Calculated properties

Crystal	Space group	Case	Functional	Remark	Result	experiment
InAlPSb	P3m1	neutral In vacancy, 36-atom cell, from the pure elements	DFT (r2SCAN)	-	formation energy E_f 1.02 eV	-
orthorhombic ZrFeNi2Pd2	#44	-	r²SCAN-L	doubtful: it includes the strain energy of another functional's geometry	E_f -0.22 eV per atom	-
Mg2PdGa3	P63/mmc	(10-10) surface, 4.5 Å film	PET-OMat-S (machine-learned potential)	-	surface energy γ 0.67 J/m²	-
NiCu7Zn4	P-1	-	DFT (r2SCAN)	-	a-axis lattice constant 4.486 Å; lattice constant b 5.095 Å; unit-cell edge length c 6.789 Å	-
trigonal Sr2Mg6Sn3	#157	neutral magnesium-on-tin antisite, 33-atom supercell, referenced to the pure elements	r²SCAN+rVV10	-	formation energy E_f 1.98 eV	-
BaAgBiTe3	P21/m	(010) surface, 4.5 Å film	hybrid DFT (HSE06)	-	mean nearest-neighbor separation 2.916 Å; film thickness (nucleus to nucleus) 3.346 Å; shortest interatomic distance 2.797 Å	-
triclinic Mg3In2Sn3	#2	gallium dopant on an indium site, substitution level 1/8	hybrid DFT (HSE06)	doubtful: it relaxed to a cell whose proportions differ from the given one's by over 8%	density of states within about 0.4 eV of the Fermi energy 0.356 states/eV per atom	-
tetragonal Sc4GeS3	#139	(100) slab, film thickness 7.8 Å	SevenNet-0 (machine-learned potential)	-	surface energy γ 0.52 J/m²	-
tetragonal Ir3Pt	#123	(110) slab, film thickness 7.7 Å	SG4	-	electron work function 5.52 eV	-
tetragonal EuFe2P2	#139	(101) slab, film thickness 3.5 Å	DFT (r2SCAN)	-	density of states within about 0.2 eV of the Fermi energy 0.744 states/eV per atom; spin polarization near the Fermi level 76.35 %; highest spin magnetic moment among all atomic sites 6.809 Bohr magnetons	-
monoclinic Cu2AgZn4	#12	-	DFT-PBEsol	-	volume 13.6 Å3/atom	-
cubic potassium hexabromoiridate(IV) (K2IrBr6)	#225	-	DFT (LDA)	-	calculated energy gap 0.00 eV	-
orthorhombic Al3P2As	#36	cadmium dopant on an aluminum site (site 2 of 3), substitution level 1/36	hybrid DFT (HSE06)	doubtful	energy of substitution 2.26 eV	-
orthorhombic HfTa3C4	#65	neutral tantalum vacancy (site 1 of 2), 32-atom simulation cell	hybrid DFT (HSE06)	-	density of states within about 0.4 eV of the Fermi energy 0.179 states/eV per atom	-
tetragonal SrMg2Ag4	#139	(100) slab, film thickness 3.6 Å	HISS	doubtful: it includes the strain energy of another functional's geometry	surface energy γ 0.89 J/m²	-
cubic Ba2UNiO6	#225	-	TM	-	E_f -2.80 eV per atom	-
rhombohedral Ba2Pd6SiP	#166	neutral native phosphorus interstitial, 30-atom simulation cell	DFT-PBEsol	-	density of states within about 0.4 eV of the Fermi energy 0.359 states/eV per atom	-
rhombohedral LuBiO3	#161	(11-20) slab, film thickness 8.8 Å	HISS	-	calculated minimum direct band gap 4.165 eV	-
trigonal InGa2AlSe4	#156	neutral gallium-on-indium antisite (next to 1 Ga and 3 Se), 48-atom simulation cell	PBEsol+D3	-	calculated largest spacing between adjacent energy levels near the Fermi level 0.862 eV; calculated occupied-unoccupied gap 0.862 eV	-
Fe2Pd9Bi	P4/mmm	Au substituting for Pd (site 2 of 4), 1 in 18	DFT-PBEsol	-	a-axis lattice constant 3.923 Å; unit-cell edge length c 11.75 Å; avg. dopant–NN distance (12 neighbors) 2.754 Å; per-atom volume change ΔV/V0 0.702 %	-
tetragonal ordered ScAs0.5Sb0.5	#123	(110) slab, film thickness 11.2 Å	HISS+SOC	-	valence band maximum below the vacuum level 4.54 eV	-
tetragonal ordered PuAs0.5P0.5	#123	-	hybrid DFT (HSE06)	doubtful: it includes the strain energy of another functional's geometry	mixing energy relative to PuAs and PuP in the Fm-3m structure -129.9 meV/atom	-
tetragonal BeGaAlSe4	#82	indium dopant on an aluminum site, substitution level 1/8	DFT (r2SCAN)	-	energy of substitution 0.88 eV	-
Sr2CaRuO6	Fm-3m	-	hybrid DFT (HSE06)	not the ground state	density of states within about 0.4 eV of the Fermi energy 0.268 states/eV per atom; spin polarization near the Fermi level 99.18 %; highest zone-center phonon frequency of the computed cell 923.5 cm^-1; highest spin magnetic moment among all atomic sites 1.294 Bohr magnetons	-
HfRh2Al5	I4/mmm	-	DFT-PBEsol	-	E_f -0.73 eV per atom	-
cubic NaNbRhIn	#216	-	DFT (r2SCAN)	doubtful	electron effective mass 0.20 m0	-
rhombohedral PdNiF6	#148	(11-20) slab, film thickness 4.9 Å	r²SCAN+rVV10	-	surface energy γ 0.90 J/m²	-
trigonal Hf2VCN2	#156	zirconium dopant on a hafnium site (next to 6 N), substitution level 1/8	hybrid DFT (HSE06)	doubtful: the cells may differ in a second way, such as a distortion that only some of them made, so their differences needn't come from the stated change	density of states within about 0.4 eV of the Fermi energy 0.266 states/eV per atom	-
tetragonal ScPtAg	#129	(001) slab, film thickness 8.7 Å	r²SCAN+SOC	-	electron work function 4.61 eV	-
TiCu2Al	P63/mmc	-	DFT-PBEsol	-	volume 13.7 Å3/atom	TiCu2Al (Fm-3m): volume = 13.66 Å³/atom (diffraction)
orthorhombic Mg2PtPd3	#65	(100) slab, film thickness 4.0 Å	optB88-vdW	doubtful	density of states within about 0.2 eV of the Fermi energy 0.702 states/eV per atom	-
tetragonal V2NiCu	#123	-	hybrid DFT (HSE06)	doubtful: it includes the strain energy of another functional's geometry	E_f 0.04 eV per atom	-